Calculated properties

crystal, symmetry, system, theory, remark, result, lab value
ordered Hf₀.₂Ti₀.₈S₀.₆Se₁.₄, "P3m1, #156", "point defect P_S (site 3 of 3), x_P = 16.7%", LDA, -, N(E) within ~0.4 eV of EF 0.323 states/eV per atom, -
ordered InP₀.₄As₀.₆, "Imm2, #44", "neutral point defect Oᵢ, 30-atom simulation cell", PBE, -, largest displacement magnitude among host-lattice atoms 0.590 Å, -
ZrO₂, -, "thin (001)-oriented layer, ca. 8 Å thick", HSE06@PBE, -, CBM depth below vacuum 1.42 eV, -
ordered In₀.₂₅Al₀.₇₅As₀.₂₅Sb₀.₇₅, "R3m, #160", -, r2SCAN, -, E_f -0.29 eV/atom, -
zircon-type YVO₄, -, "(110) slab, thickness t = 5.0 Å", LDA+U, doubtful: it includes the strain energy of another functional's geometry, γ_surf 1.04 J/m2, -
SrHfCu₁₀, "P6/mmm, #191", "neutral point defect V_Cu (site 2 of 3), relative to the pure elements, supercell of 36 atoms", PET-OMat-S+D3(BJ) (machine-learned potential), -, ΔEf 1.25 eV, -
NaSi2, P4132, "(001) surface, 4.8 Å film", PET-OMat-S+D3(BJ) (machine-learned potential), -, γ_surf 0.75 J/m2, -
MgCuSn, "F4̄3m, #216", "(110) slab, thickness t = 6.5 Å", PET-OMAD-S (machine-learned potential), -, γ_surf 0.95 J/m2, -
BaSr₂Sn₃O₉, "P3̄m1, #164", -, MACE-MPA-0 (machine-learned potential), -, C44 83.95 GPa; ω_max(Γ) of the simulation cell 735.1 cm^-1; νH 0.255; isotropic aggregate VP 6.184 km s⁻¹; transverse acoustic velocity vT in polycrystalline form 3.546 km s⁻¹; ΘD (elastic) 485.0 K, -
ordered WTe₁.₂₅Se₀.₇₅, -, 2D sheet, PBEsol, doubtful, ionization energy 4.76 eV, -
SrLaGaO₄, "I4mm, #107", "(100) slab, thickness t = 3.8 Å", PBEsol, -, computed band gap 2.83 eV, -
3R graphite (C), -, -, rev-vdW-DF2, -, lattice parameter a 2.466 Å; unit cell dimension c 9.921 Å, "a = 2.456, c = 10.044 Å (rhombohedral graphite)"
AlBP2, C2/m, "(100) surface, 17.6 Å film", PBE+D3, -, work function 5.51 eV, -
Zr3Hf3N8, Imm2, "neutral Hf vacancy (6-fold site), 28-atom cell, from the pure elements", PBE, -, ΔEf 10.92 eV, -
BiSb₅Se₆Te₃, -, 2D sheet, PBEsol, -, CBM depth below vacuum 4.87 eV, -
RuNbO4, Cmmm, "(100) surface, 13.0 Å film", PBEsol, -, work function 4.89 eV, -
ordered Ge₀.₂₅Si₀.₇₅, "P3m1, #156", "neutral point defect V_Ge (site 4 of 4), 48-atom host supercell, Si-rich regime", r2SCAN+rVV10, doubtful: it includes the strain energy of another functional's geometry, ΔEf 3.92 eV, -
tetragonal CaTiO₃, -, -, rigid-ion Morse (force field), -, volume per atom 11.3 Å3/atom, "volume 11.76 Å³/atom (298 K, diffraction)"
Si₅C₃Ge₂, "Cm, #8", "neutral point defect Si_C (site 1 of 3), relative to the pure elements, supercell of 30 atoms", PBEsol, doubtful: it includes the strain energy of another functional's geometry, ΔEf 1.27 eV, -
SnPbSe₂, "P4/mmm, #123", -, PET-OMAD-S (machine-learned potential), -, ω_max(Γ) of the simulation cell 93.94 cm^-1, -
Ta2Nb3CN4, Cm, "neutral H interstitial, 30-atom cell", PW91, -, N(E) within ~0.4 eV of EF 0.238 states/eV per atom, -
K2MgCl4, I4/mmm, "(100) surface, 7.4 Å film", SevenNet-0 (machine-learned potential), -, γ_surf 0.20 J/m2, -
TaVRu₂, "P4/mmm, #123", -, PBEsol, -, N(E) within ~0.2 eV of EF 0.960 states/eV per atom; Fermi velocity averaged over the Fermi surface 3.537 10⁵ m/s, -
RuCoSi₂, "P2₁, #4", "(100) slab, thickness t = 13.7 Å", PBE, -, N(E) within ~0.2 eV of EF 0.466 states/eV per atom; spin polarization ratio near the Fermi energy -7.97 %; largest single-site spin moment (m_max) 0.644 μ_B, -